First-principles data

At the PBE+U level, Ba2MnB2O6 [R-3m] shows a largest spin moment on one atom of 4.630 μB.
At the r2SCAN meta-GGA level, Bi4O4SeTe [Cmmm] ([010] axis strained uniaxially by +1%) shows an energy relative to the unstrained cell of 0.461 meV/atom and a uniaxial stress, positive in tension of 0.937 GPa.
At the rev-vdW-DF2 level, Bi2FeO6Ru [Pmm2] (biaxially strained by +1% in the (100) plane) (remark: doubtful) shows a longest distance from O to its first shell of neighbours of 2.265 Å and a strain normal to the (100) plane of -0.914 %.
At the DFT (PBE) level, Mo2O8Zr [C2/c] (biaxially strained by +3% in the (010) plane) (remark: doubtful) shows a hole mass (harmonic mean over directions) of 2.187 m_e and an energy relative to the unstrained cell of 12.07 meV/atom.
At the DFT (PBEsol) level, CuGe2SrZn [I-4m2] (biaxially strained by +1.5% in the (001) plane) (remark: doubtful) shows a strain normal to the (001) plane of -0.969 %.
According to PBE+U, F9Mg2NiRb3 [P63/mmc] has a volume of 14.7 Å³ per atom.
At the HSE06@PBE level, RbSrLaTeO6 [F-43m] (+1.6% biaxial strain in the (111) plane, other dimensions held) (remark: doubtful: the cells may differ in a second way, such as a distortion that only some of them made, so their differences needn't come from the stated change) shows a computed band gap of 4.59 eV.
According to CHGNet 0.3.0 (machine-learned potential), Ag3Co2CuSn2 [Amm2] ([100] axis strained uniaxially by -1.5%) has a volume of 16.6 Å³ per atom.
At the PBE0@PBE level, NaOTl [P63mc] ((0001) biaxial strain, ε∥ = +1%, ε⊥ = 0) shows a computed smallest direct gap of 3.361 eV.
At the DFT (PBEsol) level, hexagonal FeTe [P63/mmc] ([0001] axis strained uniaxially by -0.5%) (remark: doubtful) shows a mean transverse strain of 0.135 %.
According to AM05, AuCuSn2 [P-3m1] has a density of states within about 0.2 eV of the Fermi level of 0.334 states/eV per atom and a mean Fermi velocity of 11.19 10⁵ m/s.
According to DFT (PBEsol), rhombohedral KNbO3 ([11-20] axis strained uniaxially by +2%) has a mean transverse strain of -0.466 %.
According to DFT (PBE), ordered Zr0.25Ti0.75O2 [P2/m] (remark: doubtful) has an electron effective mass of 0.89 electron masses.
At the HSE06@PBE level, CdMg3S3Se3Zn2 [P31m] ([0001] axis strained uniaxially by +1.2%) shows a computed band gap of 2.77 eV.
At the revPBE level, a sheet of WTe2 shows a mean in-plane Young's modulus of the sheet of 83.16 N/m.
According to DFT-LDA, MoW2 [Fmmm] has a density of states within about 0.2 eV of the Fermi level of 0.535 states/eV per atom and a mean Fermi velocity of 7.225 10⁵ m/s.
At the r2SCAN meta-GGA level, C2Si [Imm2] shows a computed band gap of 1.48 eV.
According to LDA (VWN), omega-Ta [P6/mmm] (remark: doubtful: the average over energy may be far from the value at the Fermi level itself, and can even change the other way) has a density of states within about 0.2 eV of the Fermi level of 1.036 states/eV per atom.
At the DFT (PBEsol) level, In3N6ScY2 [C2] shows an electron effective mass of 0.17 electron masses.
At the PBE+U level, Ba4Cr2O7 [Cmce] shows a magnetic moment of 0.00 μB per atom.
At the DFT-LDA level, CdPbSSe [Cm] (remark: doubtful: it includes the strain energy of another functional's geometry) shows a formation energy of -0.43 eV per atom.
According to DFT (PBE), ordered Hf0.5Ti0.5N [P4/mmm] has a density of states within about 0.2 eV of the Fermi level of 0.418 states/eV per atom and a mean Fermi velocity of 7.256 10⁵ m/s.
According to GFN1-xTB (tight binding), AsB2N [P-6m2] (remark: doubtful: it relaxed to a cell whose proportions differ from the given one's by over 8%) has a volume of 12.3 Å³ per atom.
At the DFT (PBE) level, stannite-type Cu2GeSe4Zn (P = 4 GPa) shows a volume of 21.4 Å³ per atom. In the lab, Cu2GeSe4Zn (I-42m) at ambient pressure shows a volume of 21.73 Å³/atom (diffraction).